DFT results

monoclinic K2LuScS4 (P2/m, No. 10)
functional: hybrid DFT (HSE06)
atomic volume: 24.0 Å3/atom

rhombohedral HfNF (R-3m, No. 166)
functional: r2SCAN+rVV10
atomic volume: 11.4 Å3/atom

cubic ScNi (Pm-3m, No. 221)
functional: DFT (r2SCAN)
r2SCAN square-wire resistivity ρ (w = 8 nm, T = 300 K): 13.3 uOhm cm

monoclinic Sc2Zr3S7 (C2/m, No. 12)
functional: DFT (PBEsol)
E_f: -1.83 eV per atom

Hg2SO4 (P1)
functional: r2SCAN+rVV10
calculated E_gap: 2.89 eV

MgIn2Te4 (I-42m)
functional: r2SCAN+rVV10
lowest zone-centre optical mode frequency: 49 cm-1
ω_max(Γ) with LO–TO splitting: 267 cm-1

tetragonal GaHf2GeTe2 (P-4m2, No. 115)
functional: r2SCAN+rVV10
net spin moment: 0.00 μB per atom

tetragonal lanthanum oxyiodide (P4/nmm, No. 129)
functional: r2SCAN+D4
ρ: 5.83 g/cc
energy relative to competing phases: -180 meV/atom

Sc2PbC MAX phase
functional: r2SCAN, for the best-conducting or the mean polarisation
remark: above a zero of ε1 at 1.04 eV that is too damped to count
lowest plasmon energy ħω_p (highest-conductivity or averaged polarization): 13.16 eV

cubic TiCoCuSi (F-43m, No. 216)
functional: r2SCAN+rVV10
ρ: 6.92 g/cc
cohesive energy of the solid: 5.13 eV per atom

cubic Li3Cu (Fm-3m, No. 225)
functional: DFT (r2SCAN)
ρ: 2.32 g/cc
energy relative to competing phases: 77 meV/atom
cohesive energy of the solid: 2.10 eV per atom
density of states at the Fermi level: 0.35 per eV per atom

tetragonal Mg2CdIn (I4/mmm, No. 139)
functional: DFT (r2SCAN)
E_f: -0.11 eV per atom

orthorhombic KTaWO6 (Ima2, No. 46)
functional: r2SCAN+rVV10
pressure coefficient of the mean refractive index: 7.67 10⁻³ per GPa
maximum stress-optic coefficient: 10.48 per TPa
maximum M2 (longitudinal acoustic mode): 18.6 10⁻¹⁵ s³/kg
maximum Brillouin figure of merit n⁷p²/(ρv): 360.9 10⁻⁹ m² s/kg

monoclinic Sr2HgS3 (C2/m, No. 12)
functional: a fit to the RPA's screening (on r2SCAN's bands)
reciprocal screening length: 1.20 Å⁻¹

Ni2H (R3m)
functional: DFT (r2SCAN)
atomic volume: 8.1 Å3/atom

CaTiPd2 (P4/mmm)
functional: r2SCAN with the coupling to phonons
r2SCAN Sommerfeld coefficient: 8.99 mJ/(mol K²)

trigonal SrTiTeO6 (P312, No. 149)
functional: hybrid DFT (HSE06)
calculated E_gap: 4.30 eV

tetragonal CaPdSi3 (I4mm, No. 107)
functional: DFT (PBEsol)
ρ: 4.42 g/cc
density of states at the Fermi level: 0.31 per eV per atom

orthorhombic AgGaTeSe (I212121, No. 24)
functional: r2SCAN+rVV10
E_f: -0.40 eV per atom

rhombohedral sodium tantalate (R3m, No. 160)
functional: DFT (r2SCAN)
remark: without LO-TO splitting
top zone-centre optical mode: 609 cm-1

cubic SrTl (Pm-3m, No. 221)
functional: isotropic Eliashberg theory in PBEsol
superconducting critical temperature Tc from the isotropic Eliashberg equations: 0.9 K

CsCl-type ScCu
functional: DFT (r2SCAN)
spectral width of the hyperbolic region: 0.00 eV
chroma: 14
L* value: 68
CIE a*: 7
CIE 1976 colour parameter b*: 13
minimum principal-axis plasma energy ħω_p,min: 5.55 eV

triclinic CuHgSi3As5 (P1, No. 1), gap: HSE06, wavelength: 589, thickness: 500
functional: r2SCAN with independent particles and HSE06's gap
high-frequency dielectric constant ε∞ in the independent-particle approximation: 14.10

orthorhombic BeCN2 (Fmm2, No. 42)
functional: DFT (r2SCAN)
ρ: 1.72 g/cc
energy relative to competing phases: 121 meV/atom
cohesive energy of the solid: 5.72 eV per atom

cubic LiAgRa2F6 (Fm-3m, No. 225)
functional: r2SCAN+rVV10
remark: without LO-TO splitting
top zone-centre optical mode: 460 cm-1

orthorhombic bismuth sulfoiodide (Pnma, No. 62)
functional: HSE06+D3
calculated Eg^dir: 2.45 eV
ρ: 7.11 g/cc
energy relative to competing phases: -30 meV/atom
experimental value: smallest direct gap = 1.63 eV (room-temperature photoluminescence peak), density = 6.87 g/cm³ (298 K, X-ray)

KAl(SO4)2 (P-3)
functional: DFT (r2SCAN)
atomic volume: 12.8 Å3/atom
experimental value: KAl(SO4)2 (P321): volume = 12.72 Å³/atom (diffraction)

cubic PtZnGe (F-43m, No. 216)
functional: DFT (PBE)
E_f: -0.37 eV per atom

ZrRuSb (F-43m)
functional: r2SCAN+rVV10
E_f: -0.65 eV per atom

orthorhombic La2RuAlSi (Imm2, No. 44)
functional: DFT (r2SCAN)
net spin moment: 0.00 μB per atom

triclinic PbHB2O4F (P1, No. 1)
functional: hybrid DFT (HSE06)
calculated E_gap: 5.64 eV

rhombohedral In2MoS2 (R3m, No. 160)
functional: r2SCAN+rVV10, from the optical spectrum
ħω_p (Drude): 6.49 eV